Calculated properties

We ran DFT-PBE on SnGe7 (Pmm2) (+1.6% biaxial strain in the (001) plane) and found that its longest center-to-vertex distance in the Sn coordination polyhedron is 2.827 Å and its perpendicular strain ε⊥ along the (001) normal is -0.794 %. We ran PET-OMAD-S (machine-learned potential) on CHf6N3 (Pm, monoclinic) and found that its frequency of the lowest Γ-point optical mode (negative values denote imaginary frequencies) is 87.96 cm^-1. We ran WC on In4S3Se (Pm, monoclinic) (+2.4% shear strain between [001] and [010]) and found that its hole effective mass mh* harmonically averaged over directions is 0.304 m_e. We ran MACE-MPA-0 (machine-learned potential) on Sn4S6SeTe (P3m1) (remark: doubtful: it includes the strain energy of another functional's geometry) and found that its heat of formation is -0.1 eV/atom. When L10 CuNi (-2.4% biaxial strain in the (001) plane, other dimensions held) is calculated with DFT-PBEsol, the frequency of the lowest Γ-point optical mode (negative values denote imaginary frequencies) is 211.4 cm^-1. When Mg2Pb2SeTe3 (Fmm2, orthorhombic) is calculated with DFT (r2SCAN), the electron effective mass m* is 0.42 m_e. When As3Ga2In2P (Pm, monoclinic) is calculated with DFT-PBEsol, the lattice parameter a is 5.797 Å, the cell length b is 4.103 Å, the unit cell dimension c is 8.262 Å, the calculated density is 5.279 g/cc, the ⟨dNN⟩ is 2.460 Å and the lattice angle β of the conventional cell is 90.08 degrees. When NaLaTi2O6 (P4/mmm) is calculated with hybrid DFT (HSE06), the calculated energy band gap is 3.5 eV. We ran optB88-vdW on GeO7SnY2 (Cm, monoclinic) (-2.25% biaxial strain in the (010) plane) (remark: doubtful) and found that its hole effective mass mh* harmonically averaged over directions is 2.401 m_e. We ran DFT-PBE on zinc-blende BP (F-43m, cubic) (+3% biaxial strain in the (001) plane) (remark: without LO-TO splitting) and found that its ω_max(Γ) is 768 cm^-1. In experiments on unstrained BP (zinc blende, F-43m), the highest zone-centre phonon is 794 cm⁻¹ (300 K, Raman scattering). We ran DFT (r2SCAN) on w-InN (-4.5% biaxial strain in the (10-10) plane) and found that its mean atomic volume is 15 Å3/atom. In the lab, unstrained InN (P63mc) shows a volume of 15.39 Å³/atom (diffraction). We ran optB88-vdW on NbMo3C2N2 (Pm) (remark: doubtful: it includes the strain energy of another functional's geometry) and found that its heat of formation is -0.5 eV/atom. When Mg2Mn2N (P4/mmm, tetragonal) is calculated with PET-OMat-S (machine-learned potential) (remark: not the ground state), the mean atomic volume is 14 Å3/atom. We ran MACE-MPA-0 (machine-learned potential) on RuIrSi2 (P21) and found that its heat of formation is -0.6 eV/atom. When Cr2Ge2Sc (P2/c, monoclinic) is calculated with DFT-PBE, the largest single-site spin moment (m_max) is 2.580 Bohr magnetons. When YTlOSe (Pmm2) (+1.6% biaxial strain in the (010) plane, other dimensions held) is calculated with DFT-PBEsol, the electron effective mass m* is 0.46 m_e. When Ag2AuIn (P3m1, trigonal) (-1.2% biaxial strain in the (11-20) plane) is calculated with PET-OMat-S (machine-learned potential), the mean atomic volume is 20 Å3/atom. When LiO4PZn (I-4, tetragonal) (-2% uniaxial strain along [001]) is calculated with PET-OMat-S (machine-learned potential), the strain-induced change in total energy is 0.626 meV atom⁻¹ and the tension-positive uniaxial stress is -0.783 GPa. We ran DFT (LDA) on PdPt3Si4 (Pm, monoclinic) (+1.5% biaxial strain in the (010) plane) and found that its calculated energy band gap is 0.0 eV. We ran hybrid DFT (HSE06) on HfO6Pb2Ti (P4mm, tetragonal) and found that its calculated min. direct gap is 3.464 eV. When BiCaFZn (P4/nmm, tetragonal) is calculated with DFT (r2SCAN), the mean atomic volume is 21 Å3/atom. We ran AM05 on C2SiTi (P6_3mc, hexagonal) and found that its mean atomic volume is 12 Å3/atom. We ran PET-OMat-S+D3(BJ) (machine-learned potential) on I2NbSe16Ta3 (F222, orthorhombic) (+2% uniaxial strain along [001], other dimensions held) and found that its strain-induced change in total energy is 1.693 meV atom⁻¹ and its tension-positive uniaxial stress is 1.002 GPa. We ran DFT (LDA) on Hf2O8SiSn (I-4m2, tetragonal) (+3% biaxial strain in the (001) plane, other dimensions held) and found that its hole effective mass mh* harmonically averaged over directions is 3.008 m_e, its strain-induced change in total energy is 28.85 meV atom⁻¹ and its ⟨σ∥⟩ (tension positive) is 12.20 GPa.